Formula, Space group, Case, expt., Method, Result
pyrochlore yttrium dititanate, -, -, "density = 5030 kg/m³, or 5.03 g/cm³", r²SCAN, density ρ 4.98 g/cm³; decomposition energy (negative if stable) 9 meV per atom; E_coh 7.05 eV per atom
orthorhombic Na₆Pt₃H₁₀, #69, -, -, HSE06, computed minimum direct band gap 1.20 eV
monoclinic (NH₄)₂HAsO₄, #14, -, -, "diffusion Monte Carlo on cohesion (with LDA's fixed nodes, against r2SCAN+rVV10)", DMC correction to E_coh -0.02 eV per atom
tetragonal MnCo₂P, #82, -, -, r²SCAN, total magnetic moment per atom 1.32 Bohr magnetons per atom
LiFe5S8, R-3m, -, -, r²SCAN, ΔEf -0.60 eV per atom
orthorhombic Ba₃BiAs, #62, -, -, HSE06, computed minimum direct band gap 1.15 eV
rhombohedral NaMg₄As₃, #166, -, -, r²SCAN, V/N 23.1 Å³ per atom
monoclinic LiOH·H₂O, #3, compare: structure, LiH3O2 (C2/m): volume = 7.59 Å³/atom (diffraction); LiOH(H2O) (C2/m): formation enthalpy = -790.5 kJ/mol (298 K), RPBE, volume V from the Hammer–Hansen–Nørskov functional (RPBE) 8.06 Å³ per atom; ΔEf (RPBE) -1.068 eV per atom
rhombohedral FrTaCl₆, #148, -, -, HSEsol, ΔEf -1.70 eV per atom
hexagonal CsCoO₃, #194, -, -, r²SCAN, computed energy band gap 0.00 eV
rhombohedral Li₂ZrTeO₆, #146, -, -, HSE06, computed minimum direct band gap 5.21 eV
tetragonal NiPd₂F₆, #136, -, -, r²SCAN, computed energy band gap 1.61 eV
CsGdZnTe3, Cmcm, -, -, PBE, ΔEf -1.13 eV per atom
monoclinic WMoF₆, #13, -, -, r²SCAN, density ρ 5.77 g/cm³; decomposition energy (negative if stable) 162 meV per atom; E_coh 4.76 eV per atom
cubic K₂LiCrF₆, #225, -, -, r2SCAN+U, total magnetic moment per atom 0.00 Bohr magnetons per atom
rhombohedral CsAuCl₂, #166, -, -, PBE, V/N 36.4 Å³ per atom